Simulation summary

mBEEF predicts that FeCoPt (P63/mmc, #194) has a density of states within about 0.2 eV of the Fermi level of 0.296 states/eV per atom, a spin polarisation near the Fermi level of -4.48 % and a largest spin moment on one atom of 3.064 μB.
HSE06 gives LaSmRh4Si4 (Cmmm) (-0.5% biaxial strain in the (010) plane) (remark: doubtful) a computed band gap of 0.0 eV.
PBEsol gives Ti4RuAu (P4/mmm) a volume of 16 Å³ per atom.
LDA predicts that V2PdAuS4 (P312, #149) has a computed band gap of 0.0 eV.
GW (G0W0@r²SCAN) gives In3PAs2 (Pm, #6) (Pm-ordered, unlike-pair fraction 50%) (remark: doubtful: the k-mesh, or the interpolation on it, may be too coarse) a computed band gap of 0.6 eV. In experiments on In3PAs2 (alloy, F-43m), the band gap is 0.7 eV (0 K, transmission edge and photoluminescence).
PET-OMAD-S (machine-learned potential) predicts that BiTeS (C2/m, #12) has an energy of formation of -0.2 eV per atom.
PBEsol predicts that Y3NbO7 (Pnma, #62) has a static permittivity of 25.
MS2 predicts that Zr4P (Pm-3m, #221) has a density of states within about 0.2 eV of the Fermi level of 1.142 states/eV per atom.
r²SCAN-L gives Ti5Ru3 (P4/mmm, #123) a volume of 15 Å³ per atom.
HSE06 gives Zr3ZnIn2 (P4/mmm) a density of states within about 0.2 eV of the Fermi level of 0.464 states/eV per atom.
LDA gives Co2NiSi2 (R3m) a density of states within about 0.2 eV of the Fermi level of 0.471 states/eV per atom.
r2SCAN gives Pb7Se3Te4 (R-3m, #166) (+1.6% [0001] uniaxial strain, lateral dimensions fixed) a mean distance to the nearest neighbour of 3.179 Å, a shortest distance from Se to its first shell of neighbours of 3.129 Å and a longest distance from Se to its first shell of neighbours of 3.132 Å.
PBEsol predicts that Ca2PtSn (Cmc21, #36) has a volume of 24 Å³ per atom.
HSE06 gives Cs2InBiI6 (R3, #146) a computed band gap of 0.8 eV.
HSE06 gives Fr3CuAg2As2 (C2/m, #12) a density of 6.580 g/cm³, a mean distance to the nearest neighbour of 2.966 Å, a lattice constant a of 11.35 Å, a lattice constant b of 6.663 Å, a lattice constant c of 8.277 Å and a β of the conventional cell of 117.7 °.
MACE-MPA-0+D3(BJ) (machine-learned potential) gives LaAuSe2 (Pc, #7) a bulk modulus of 32 GPa.